Simulation summary

Y2TaNbO8 (space group P1) was studied in r²SCAN+D3(BJ)-ATM, where its computed bandgap equals 3.20 eV.

Within PBE+SOC, an isolated sheet of TaW2S6 is found to have a computed bandgap of 0.00 eV.

In5Ga3Te2Se2S4 (space group P3m1) was studied in LDA+SOC, where its computed bandgap equals 0.00 eV.

Within HSE06, B2NP (space group P3m1) is found to have a computed bandgap of 1.02 eV.

Within HSE06@PBE, the (11-20) surface of Cd2SeTe (space group R3m) (4.5 Å film) is found to have a computed bandgap of 2.65 eV.

a (110)-oriented β-gallium nitride surface (film thickness 7.9 Å) was studied in GLLB-SC, where its computed bandgap equals 3.26 eV. Experimentally, bulk GaN (zincblende, F-43m) has a band gap of 3.23 eV (298 K).

Within HSE06, YScN2 (space group P4/mmm) is found to have a computed bandgap of 0.96 eV.

In4PSb3 (space group Amm2) was studied in PBE+D3(BJ), where its computed bandgap equals 0.00 eV.

SnCN2H5I3 (space group Amm2) was studied in PBEsol, where its computed bandgap equals 0.27 eV.

WMoSe2Te2 (space group Pm) was studied in HSE06, where its computed bandgap equals 1.28 eV.

Within HSE06@PBE, Tl3NbSe4 (space group I-43m) is found to have a computed bandgap of 2.56 eV.

The (010) surface of PdNiGeSi (space group Pmc21) (5.9 Å film) was studied in r²SCAN, where its computed bandgap equals 0.00 eV.

Within r²SCAN+rVV10, a (100)-oriented TaWMo surface (space group I4mm) (film thickness 9.5 Å) is found to have a computed bandgap of 0.00 eV.

The (10-11) surface of hexagonal diamond (carbon) (H-capped slab of thickness 4.8 Å) was studied in PBE0@PBE, where its computed bandgap equals 4.56 eV. In the lab, bulk C (diamond, Fd-3m) shows a band gap of 5.45 eV.

Within mBJ, Pb4Te3Se (space group Pm-3m) is found to have a computed bandgap of 0.42 eV.

Within PBEsol, TaWSi4 (space group P-1) is found to have a computed bandgap of 0.00 eV.

a (001)-oriented Ir2SbAsS2 surface (space group P21) (film thickness 17.7 Å) was studied in r²SCAN, where its computed bandgap equals 0.61 eV.

a (10-10)-oriented AuZn surface (space group P63/mmc) (film thickness 6.8 Å) was studied in RPBE, where its computed bandgap equals 0.00 eV. In the lab, bulk AuZn (CsCl type, Pm-3m) shows a band gap of 0 eV (a metal, no gap).

Within PBE+D3(BJ), an isolated sheet of VSnS2Se2 (space group Pm) (1 ML) is found to have a computed bandgap of 0.00 eV.

a (11-20)-oriented HfNbCN surface (space group R3m) (film thickness 4.7 Å) was studied in r²SCAN+rVV10, where its computed bandgap equals 0.00 eV.

a (001)-oriented Ruddlesden-Popper barium orthostannate surface (film thickness 13.3 Å) was studied in HSE06@PBE, where its computed bandgap equals 3.94 eV.

a (100)-oriented HfPtGe2 surface (space group Pmn21) (film thickness 3.9 Å) was studied in PBEsol (remark: doubtful: the gap is so narrow that the bands may be crossed or inverted), where its computed bandgap equals 0.06 eV.

Within PBE+D3(BJ), Sr2CuO3 (space group Immm) is found to have a computed bandgap of 0.00 eV. In experiments on it, the optical gap is 1.5 eV (roughly, the absorption edge, at an unstated temperature).

Within LDA, Hf2ZrTiO8 (space group I-42m) is found to have a computed bandgap of 3.30 eV.

Within LDA, a (100)-oriented SiGe5 surface (space group I-4m2) (H-capped slab of thickness 8.0 Å) is found to have a computed bandgap of 1.18 eV.

Within vdW-DF-cx, In2AlP3 (space group P3m1) is found to have a computed bandgap of 1.03 eV.

Se (space group Pm-3m) was studied in PBEsol+D3(BJ), where its computed bandgap equals 0.00 eV. In experiments on Se (trigonal), the band gap is 1.8 eV (300 K, direct).

Within vdW-DF-C09, Si3GeC2 (space group C2) is found to have a computed bandgap of 0.00 eV.

B4P3N (space group P-43m) was studied in PBE, where its computed bandgap equals 0.62 eV.

Within HSE06@PBE, a (11-20)-oriented BeZnSTe surface (space group R3m) (film thickness 3.9 Å) is found to have a computed bandgap of 4.06 eV.

NbWO4 (space group Cmmm) was studied in RPBE, where its computed bandgap equals 0.00 eV.

Within HSE06, a sheet of GeBiSbTe4 (space group C2/m) (1 layer) is found to have a computed bandgap of 1.23 eV. In the lab, bulk GeBiSbTe4 (trigonal, R-3m) shows a band gap of 0.2 eV.